| crystal | symmetry | system | method | remark | result | experimental value |
|---|---|---|---|---|---|---|
| Pb4Ca3Se7 | R3, rhombohedral | carriers: holes | HSE06 with spin-orbit coupling where it matters, at 300 K | - | hole density-of-states effective mass (HSE06) 0.92 m_0 | - |
| TiGeSi | Cmcm, orthorhombic | - | PBEsol | - | incompressibility 130 GPa | - |
| W7Hf | Im-3m, cubic | (110) face | r2SCAN | - | γ_surf 3.2 J m⁻² | - |
| MgTlLiKSbSe4 | R3m, rhombohedral | - | r2SCAN+rVV10 | - | calculated density 4.95 g/cc; signed distance to the hull of all other phases (positive above) 29 meV atom⁻¹; cohesive energy 3.23 eV/atom | - |
| Ru5Sr6O18 | R-3, rhombohedral | (0001) face | r2SCAN | - | vacuum work function 4.3 eV | - |
| GaCo7HfLu3 | R3m, rhombohedral | H_i | r2SCAN | - | binding energy of a single interstitial H atom 0.15 eV; volume occupied by a single inserted H atom 5.2 Å³; M_tot(host cell + one H atom) − M_tot(host cell) 0.83 μ_B; decrease in total magnetic moment on adding one H atom -0.83 μ_B | - |
| Be7ZnCu15RbGe8Te32 | P1, triclinic | - | HSEsol | - | calculated density 5.86 g/cc | - |
| MoCoTeO6 | P21212, orthorhombic | - | r2SCAN+U+rVV10 | - | shear modulus G 36 GPa; Young's modulus of elasticity 92 GPa | - |
| BiSr4O7 | P21, monoclinic | - | r2SCAN+rVV10 | the magnetic order is undecided | magnetization M 0.1 μB/atom | - |
| MnWB | Pnma, orthorhombic | - | r2SCAN | - | enthalpy of formation -0.4 eV/atom | - |
| HfPtO4 | Cmmm, orthorhombic | (010) face, on: cation | r2SCAN | - | adsorption energy E_ads of NH3 on a surface metal or metalloid cation -1.49 eV | - |
| RhAgCdSi | F-43m | - | r2SCAN | - | enthalpy of formation 0.0 eV/atom | - |
| NbNaO3 | P-1, triclinic | - | r2SCAN | - | V/N 15 Å³ per atom | NbNaO3 (Pbcm): volume 11.89 Å³/atom (diffraction) |
| Al2Zn4AgLiO8 | P21/c, monoclinic | (10-2) face | r2SCAN | - | γ_surf 1.0 J m⁻² | - |
| SrBa3C6 | P-1, triclinic | - | r2SCAN+rVV10 | - | V/N 19 Å³ per atom | - |
| AlCuSi2P4 | I-4, tetragonal | - | HSE06 | - | calculated energy band gap 1.6 eV | - |
| Ga3RbO5 | Pna21, orthorhombic | - | r2SCAN | - | shear modulus G 34 GPa; Young's modulus of elasticity 88 GPa | - |
| ReV2 | P42/mnm, tetragonal | (001) face | r2SCAN | - | vacuum work function 4.2 eV | - |
| Cu12GeV4Te16 | I-43m, cubic | - | r2SCAN | - | V/N 26 Å³ per atom | - |
| SnS | P213, cubic | H_i | r2SCAN+rVV10, against HSE06's band edges | - | donor transition level below the conduction band minimum 0.96 eV; energy of the defect's acceptor level (E_VBM = 0) 1.15 eV; depth ΔE of the deepest defect level from the closer of Ec and Ev 0.96 eV; formation energy of H_i⁺ at the VBM 0.46 eV | - |
| Pd16SiBi7 | I4/mmm, tetragonal | - | r2SCAN | - | calculated density 12.13 g/cc; cohesive energy 3.84 eV/atom; density of states at the Fermi energy 0.39 per eV per atom | - |
| AlAu | P4/nmm, tetragonal | - | r2SCAN | - | V/N 17 Å³ per atom | - |
| Al3Yb | P63/mmc, hexagonal | - | r2SCAN | - | enthalpy of formation -0.4 eV/atom | Al3Yb (Pm-3m): formation enthalpy -130 kJ/mol (give or take 0.021, by direct calorimetry) |
| V2Nb4CrSiO20 | Pm, monoclinic | - | r2SCAN+rVV10 | - | V/N 16 Å³ per atom | - |